Crystal  Symmetry  System  measured  Method  Remark  Result
InCu₃O₂ (0001) surface  R3̄m  slab thickness = 6.5 Å  -  WC  -  electron affinity (EA) 3.74 eV
LaSO  Cmce  -  -  PBE  doubtful: it includes the strain energy of another functional's geometry  formation energy from the elements -2.61 eV/atom
WMo  -  (001) film, about 13 Å thick ({110} on the underlying cubic axes), with Ta for the outermost Mo  -  PBEsol  doubtful: the average over energy may be far from the value at the Fermi level itself, and can even change the other way  DOS within ~0.2 eV of E_F 0.705 states/eV per atom
CdI2-type MgBr₂  -  Se at the Br position (SeBr), -0.5% (0001) epitaxial strain, dopant fraction 1/18  undoped MgBr2 (P-3m1): band gap = 8.2 eV  HSE06@PBE  -  calculated widest DOS gap near the Fermi level E_F 3.487 eV; calculated HOMO-LUMO gap 1.477 eV; total spin magnetic moment of the cell 1 μB; highest spin moment of any atom 0.323 μB
Ni₂CuAg₃  Amm2  -  -  MACE-MPA-0 (machine-learned potential)  -  B_0 108 GPa
WMoO6  Pm  sheet, 1 layer  -  r²SCAN  -  hole effective mass (harmonic mean over directions) 1.188 mₑ
ordered AlS₀.₅Se₀.₅  P6̄m2  -  -  PBE+D3(BJ)  -  B_0 33 GPa
Al₃SbAs₂  Cmc2₁  -  -  PBE  doubtful  electron effective mass m* 0.17 mₑ
ordered Hf₀.₅Zr₀.₅N  P4/mmm  -  -  LDA  -  DOS within ~0.2 eV of E_F 0.307 states/eV per atom; average Fermi velocity 10.14 10⁵ m/s
Sc₂Ta₂Al₃  Cmmm  neutral Ta-on-Al antisite (TaAl), relative to the pure elements, supercell of 28 atoms  -  optB88-vdW  doubtful: it includes the strain energy of another functional's geometry  defect formation energy 1.71 eV
Cu₂O (111) surface  Pn3̄m  slab thickness = 4.9 Å  -  PBEsol  -  surface energy σ 0.92 J m⁻²
Fe₂AlB₂ MAB phase  -  -  a = 2.923, b = 11.046, c = 2.875 Å (diffraction, on the paper's own axes)  PBEsol  -  a-axis lattice constant 2.895 Å; b-axis lattice constant 11.00 Å; unit-cell parameter c 2.795 Å; volumetric mass density 5.983 g/cc; mean nearest-neighbour distance 1.996 Å; closest atom–atom distance 1.743 Å
hexagonal GeO₂ (0001) surface  -  slab thickness = 11.2 Å  -  LDA  -  mean nearest-neighbour distance 1.735 Å; vertical distance between the film's topmost and bottommost nuclei 8.973 Å; closest atom–atom distance 1.714 Å
CaSi₂  -  (112̄0)-oriented slab, about 8 Å thick, with cadmium in place of the outermost calcium  -  r²SCAN  doubtful  DOS within ~0.2 eV of E_F 0.236 states/eV per atom
TiW₃ (100) surface  C2/m  slab thickness = 4.5 Å  -  PBEsol  -  surface energy σ 3.25 J m⁻²
KFe₂As₂ (101) surface  I4/mmm  slab thickness = 3.6 Å  -  AM05  -  DOS within ~0.2 eV of E_F 0.639 states/eV per atom; spin polarization around the Fermi energy -74.33 %; highest spin moment of any atom 2.177 μB